## Mg3ZnCd2S3Se3 [P31m]
DFT-PBEsol results
static dielectric constant ε_0: 8.5

## K3NaTe2O6 [P-3, no. 147]
DFT-PBEsol results
static dielectric constant ε_0: 8.8

## barium zirconium titanium oxide (Ba2ZrTiO6) [Fm-3m, no. 225]
DFT-PBE results
static dielectric constant ε_0: 385.5

## indium gallium oxide (InGaO3) [R32, no. 155]
DFT-PBEsol results
static dielectric constant ε_0: 14.6

## lutetium aluminum gallium oxide (Lu2AlGaO6) [R3, no. 146]
DFT-PBE results
static dielectric constant ε_0: 16.2

## AlN [F-43m]
DFT-PBE results
static dielectric constant ε_0: 8.6
experiment: AlN (F-43m): static permittivity 8.07 (film, from the ellipsometric dielectric function)

## CsAgCl2 [P4/nmm]
DFT-PBEsol results
static dielectric constant ε_0: 8.5

## zircon-type BiVO4
DFT-PBEsol results
static dielectric constant ε_0: 35.2
experiment: BiVO4 (C2/c): static permittivity 68 (polycrystal, microwave measurement at 5 GHz)

## anatase TiO2 [I41/amd]
DFT-PBEsol results
static dielectric constant ε_0: 48.4
experiment: static permittivity 30 (anatase)

## K4AgAuAs2 [C2/m]
DFT-PBEsol results
remark: doubtful
static dielectric constant ε_0: 12.7

## sodium silver gold fluoride (NaAgAu2F8) [I422, no. 97]
DFT-PBEsol results
static dielectric constant ε_0: 6.0

## Zn4Te3Se [P-43m, no. 215]
DFT-PBEsol results
remark: doubtful
static dielectric constant ε_0: 11.5

## PbSbAsO6 [P312]
DFT-PBE results
static dielectric constant ε_0: 18.7

## KZnF3 fluoroperovskite
DFT-PBE results
static dielectric constant ε_0: 10.1
experiment: static permittivity 8.6 (single crystal, infrared reflectivity at room temperature)

## InGa2AlP2As2 [Pm, no. 6]
DFT-PBE results
remark: doubtful
static dielectric constant ε_0: 14.2

## SnSi3C4 [P-43m, no. 215]
DFT (LDA) results
static dielectric constant ε_0: 11.4

## La4S5O [Cm, no. 8]
DFT-PBE results
static dielectric constant ε_0: 20.2

## Al4PAs3 [Pm, no. 6]
DFT-PBEsol results
static dielectric constant ε_0: 11.3

## LiZnP [F-43m]
DFT (LDA) results
remark: doubtful
static dielectric constant ε_0: 14.7
experiment: static permittivity 9.6 (zincblende)

## MgCN2 [C2/m, no. 12]
DFT-PBEsol results
static dielectric constant ε_0: 8.3

## Zn3CdTe4 [P-43m]
DFT (LDA) results
remark: doubtful
static dielectric constant ε_0: 11.6

## Th2SiGeO8 [I-4m2, no. 119]
DFT-PBEsol results
static dielectric constant ε_0: 13.9

## antifluorite Rb2S
DFT-PBE results
static dielectric constant ε_0: 6.6

## gallium lutetium oxide (GaLuO3) [R3c, no. 161]
DFT-PBEsol results
static dielectric constant ε_0: 15.4

## HfGeO4 [Pc, no. 7]
DFT-PBE results
static dielectric constant ε_0: 16.7

## NaLi7O4 [P-43m]
DFT-PBEsol results
static dielectric constant ε_0: 8.8

## scandium indium gallium nitride (Sc3InGa2N6) [R3, no. 146]
DFT-PBE results
static dielectric constant ε_0: 13.6

## scandium indium oxide (ScInO3) [R3c, no. 161]
DFT-PBE results
static dielectric constant ε_0: 17.7

## InAlO3 [R3c]
DFT-PBEsol results
static dielectric constant ε_0: 13.4

## strontium cadmium fluoride (SrCdF4) [P4/mmm, no. 123]
DFT-PBEsol results
static dielectric constant ε_0: 8.1

## Cs2BrCl [P4/mmm, no. 123]
DFT-r2SCAN results
static dielectric constant ε_0: 8.0

## zinc tin oxide (ZnSnO3) [C2/m, no. 12]
DFT (LDA) results
remark: doubtful
static dielectric constant ε_0: 13.5